crystal; symmetry; functional; ΔE_f [eV/atom]; measured
tetradymite-type Sb₂Te₂Se; -; optB88-vdW; -0.2; -
ErRhIn intermetallic; P6̄2m, #189; r²SCAN; -0.9; -
Ba3Fe2O6; P21/c; r²SCAN+U; -2.4; -
Ho2Re2C3; C2/m; PBEsol; -0.4; -
BiTa2O6F; Imma; r²SCAN; -2.7; -
Ho3RuC4; Immm; r²SCAN; -0.5; -
Pd₂NbAl intermetallic; P4/mmm, #123; r²SCAN; -0.6; -
CsCl-type ScIr; -; r²SCAN; -1.1; formation enthalpy = -180 kJ/mol, or -0.93 eV per atom (give or take 0.031, by direct synthesis calorimetry)
Cu₇Al intermetallic; Fm3̄m, #225; r²SCAN; -0.1; -
neodymium palladium oxide (Nd₂Pd₂O₅); P4₂/m, #84; HSE06; -2.2; -
cesium silver selenide (CsAg₃Se₂); C2/m, #12; r²SCAN+rVV10; -0.5; -
Mg₃SeS₂; P3̄m1, #164; r²SCAN+rVV10; -1.6; -